[r2SCAN] orthorhombic SnAu₂Ag [Pmm2], +2.4% uniaxial strain along [010]: lattice parameter a = 4.842 Å, lattice parameter b = 6.035 Å, cell parameter along the c axis = 5.218 Å, density = 13.52 g cm⁻³, average nearest-neighbor distance = 2.928 Å, min. Ag–1NN distance = 2.920 Å
[EAM (force field)] Mo [Fm-3m]: volume = 17.5 Å^3/atom [experimental value: Mo (Im-3m): volume 15.57 Å³/atom (diffraction)]
[Stillinger-Weber (force field)] orthorhombic Zn₃CdS₂Se₂ [Cmm2], +1.6% biaxial strain in the (100) plane: E_strained − E_unstrained = 4.461 meV atom⁻¹, mean in-plane stress σ_∥ (positive = tensile) = 1.978 GPa
[PBE] wurtzite ZnS [P63mc], +2% biaxial strain in the (0001) plane: lattice parameter a = 3.923 Å, cell parameter along the c axis = 6.237 Å, density = 3.892 g cm⁻³, average nearest-neighbor distance = 2.369 Å, min. S–1NN distance = 2.369 Å, distance from sulfur to the furthest atom in its first coordination sphere = 2.386 Å [experimental value: unstrained ZnS (hexagonal, P63mc): a = 3.823, c = 6.261 Å (299 K); unstrained ZnS (wurtzite 2H, P63mc): density 4.09 g/cm³ (X-ray density)]
[r2SCAN] trigonal Pb₂SbBr [P3m1], +0.75% biaxial strain in the (0001) plane: conduction-band effective mass = 0.38 m_0
[MACE-MPA-0 (machine-learned potential)] zincblende boron phosphide, +1.5% biaxial strain in the (001) plane (remark: without LO-TO splitting): ω_max(Γ) = 487 cm⁻¹ [experimental value: unstrained BP (zinc blende, F-43m): highest zone-centre phonon 794 cm⁻¹ (300 K, Raman scattering)]
[rev-vdW-DF2] GeY2Sb2Te7 [P3m1], +3% biaxial strain in the (0001) plane, other dimensions held: E_strained − E_unstrained = 14.62 meV atom⁻¹, mean in-plane stress σ_∥ (positive = tensile) = 2.294 GPa
[PBEsol] cubic Fe₂Gd [F-43m]: volume = 15.1 Å^3/atom
[PBE] cubic ZnPt₃ [Pm-3m], on the lattice of Ag3Zn: average nearest-neighbor distance = 2.890 Å, mean distance d_avg of the 12 nearest atoms from the Pt site = 2.890 Å
[PBE] hexagonal Co₁₂Lu₂Ge₇ [P-6]: lattice parameter a = 9.309 Å, cell parameter along the c axis = 3.727 Å
[PET-MAD-S 1.6 (machine-learned potential)] trigonal Nb₄TaZrN₆ [P3m1]: C44 = 171.2 GPa
[PBE] monoclinic Cd₄P₆ICl [C2]: volume = 24.1 Å^3/atom
[PBE] MnP-type nickel monosilicide [Pnma], +1.2% biaxial strain in the (001) plane: electronic density of states near the Fermi level (within about 0.2 eV) = 0.246 states/eV per atom
[SevenNet-0 (machine-learned potential)] Ga3AlSbAs3 [Pm]: compression modulus = 53 GPa
[r2SCAN+rVV10] hexagonal indium monotelluride (InTe) [P6₃/mmc], +0.75% uniaxial strain along [11-20]: lowest zone-centre optic mode frequency (negative when imaginary) = 15.62 cm⁻¹
[MACE-MPA-0 (machine-learned potential)] orthorhombic PbHfSrBaO₆ [Pmm2] (remark: without LO-TO splitting): ω_max(Γ) = 702 cm⁻¹
[PBE] tetragonal Ru₂Sr₃O₅Br₂ [I4/mmm], +3% biaxial strain in the (001) plane, other dimensions held: electronic density of states near the Fermi level (within about 0.4 eV) = 0.646 states/eV per atom
[PBE] orthorhombic Sn₄NiTm [Cmmm]: volume = 23.3 Å^3/atom
[PET-OMat-S (machine-learned potential)] tetragonal Au₂Y [I4/mmm] (remark: without LO-TO splitting): ω_max(Γ) = 158 cm⁻¹
[PW91] SrCaTi2O6 [Cmcm], +2% biaxial strain in the (001) plane, other dimensions held (remark: doubtful): conduction-band effective mass = 0.73 m_0
[rev-vdW-DF2] monoclinic Sn₂Ge₂Se₃Te [Pm], +2.25% shear strain between [010] and [001]: average nearest-neighbor distance = 2.686 Å, min. Te–1NN distance = 2.770 Å, distance from tellurium to the furthest atom in its first coordination sphere = 2.958 Å
[PBEsol] hexagonal MoNbHf₂N₄ [P-6m2], +0.5% biaxial strain in the (0001) plane: volume = 10.8 Å^3/atom
[BLYP] Y3Sc2Al2N7 [R3m] (remark: doubtful: the gap is so narrow that the bands may be inverted): hole conductivity effective mass (directional harmonic mean) = 0.440 m_0
[LDA] alpha-germanium telluride [R3m] (remark: doubtful: it includes the strain energy of another functional's geometry): E − E_rocksalt = -8.52 meV atom⁻¹